{"formula": "AgInW2O8", "sg": "P2/c", "case": "ε_biax = -2.4% in the (001) plane", "xc": "DFT-r2SCAN", "volume [Å3/atom]": 12, "experiment": "unstrained AgInW2O8 (P2/c): volume = 12.95 Å³/atom (diffraction)"}
{"formula": "BaMgB8", "sg": "Pmn21", "xc": "MACE-MPA-0 (machine-learned potential)", "volume [Å3/atom]": 11}
{"formula": "Zr3TiN2", "sg": "Pm", "case": "+1.2% biaxial strain in the (010) plane", "xc": "DFT-PBEsol", "calculated electronic band gap [eV]": 0.0}
{"formula": "Fe3NiB4", "sg": "Cm", "case": "-0.5% axial strain in the [100] direction", "xc": "DFT-PBE", "magnetic moment per atom [μ_B/atom]": 0.2}
{"formula": "ordered Hg0.5Zn0.5Se0.5Te0.5", "sg": "P3m1", "xc": "WC", "bulk modulus [GPa]": 52}
{"formula": "Al7P4As3", "sg": "R3m", "xc": "DFT-PBE", "m_h* (harmonic average over directions) [m₀]": 0.306}
{"formula": "Pb3Ti2SnO9", "sg": "Cm", "xc": "DFT-r2SCAN", "m_h* (harmonic average over directions) [m₀]": 0.666}
{"formula": "NbW3C2N2", "sg": "Pmm2", "xc": "PET-MAD-S 1.6 (machine-learned potential)", "bulk modulus [GPa]": 299}
{"formula": "Sr2ZrCrO6", "sg": "P4/mmm", "xc": "DFT-PBEsol", "average DOS within approximately ±0.2 eV of the Fermi level [states/eV per atom]": 0.389, "spin polarization near the Fermi level [%]": 99.99, "maximum atom-resolved spin moment [Bohr magnetons]": 1.844}
{"formula": "potarite (PdHg)", "sg": "P4/mmm", "case": "+4.5% biaxial strain in the (001) plane, other dimensions held", "xc": "DFT-PBE", "lowest zone-center optical phonon frequency (negative if imaginary) [cm⁻¹]": 86.03}
{"formula": "VPO3", "sg": "R3m", "xc": "DFT-PBEsol", "remark": "not the ground state", "density [g cm⁻³]": 3.475, "average nearest-neighbour interatomic distance [Å]": 1.727, "lattice parameter a [Å]": 5.397, "length of lattice vector c [Å]": 7.385, "V-site bond length averaged over the 3 nearest neighbours [Å]": 1.940}
{"formula": "Ba4HfSnO8", "sg": "C2/m", "xc": "DFT (LDA)", "ΔH_f [eV per atom]": -3.1}
{"formula": "PdPtTe2", "sg": "Pmmm", "case": "-1.5% axial strain in the [001] direction", "xc": "DFT-PBEsol", "lattice parameter a [Å]": 3.992, "b lattice parameter [Å]": 4.017, "density [g cm⁻³]": 8.642, "average nearest-neighbour interatomic distance [Å]": 2.604, "distance from palladium to the closest atom in its first coordination shell [Å]": 2.610, "longest Pd–neighbour distance in the first coordination sphere [Å]": 2.610}
{"formula": "Y2ZnO4", "sg": "R3m", "xc": "revPBE", "m_e* [m₀]": 0.41}
{"formula": "HfTaN2", "sg": "P4/nmm", "xc": "PET-MAD-S 1.6 (machine-learned potential)", "remark": "without LO-TO splitting", "highest Γ-point phonon frequency [cm⁻¹]": 571}
{"formula": "ordered Hf0.75Ti0.25Si2", "sg": "C222", "case": "ε_biax = +3% in the (001) plane", "xc": "DFT-PBE", "volume [Å3/atom]": 17}